{"compound": "tetragonal manganese distannide", "space_group": "I4/mcm, tetragonal", "system": "uniaxially strained by -0.5% along [100]", "experiment": "unstrained MnSn2 (I4/mcm): volume 20.13 Å³/atom (diffraction)", "method": "DFT (PBE)", "volume per atom [Å3/atom]": 19.7}
{"compound": "rhombohedral ordered VGe₀.₅Sn₀.₅", "space_group": "R3m, rhombohedral", "method": "DFT (PBEsol)", "formation energy from the elements [eV per atom]": 0.43}